First-principles data

Q: What does PBE give for MgO in Fm-3m?
A: The lattice constant a is 4.256 Å, the mass per unit volume is 3.473 g/cm3, the nearest-neighbor distance averaged over all atoms is 2.128 Å and the O–neighbour distance averaged over the 6 closest atoms is 2.128 Å.
In experiments on MgO (Fm-3m), a = 4.211 Å (periclase, powder, from nitrate calcined at 700 C, 90 nm crystallites) and the density is 3.58 g/cm³ (Irtran 5).

Task: estimate the PBE result for the (100) face of columbite-type SnO₂ (4.8 Å thick film).
Answer: theoretical band gap 1.3 eV
In the lab, SnO2 (Pbcn) shows a band gap of 3.79 eV (film, (100) face, optical transmittance).

Q: What does r2SCAN give for the (11-20) surface of alpha-MoB2 in P6/mmm (6.0 Å film)?
A: The near-Fermi-level density of states (DOS, window half-width ≈ 0.2 eV) is 0.511 states/eV per atom.

Task: estimate the PBEsol result for a substitutional selenium impurity at the bromine site (Se_Br) in a sheet of Ca₂CuO₂Br₂ (1/8 substitution).
Answer: substitutional energy 2.1 eV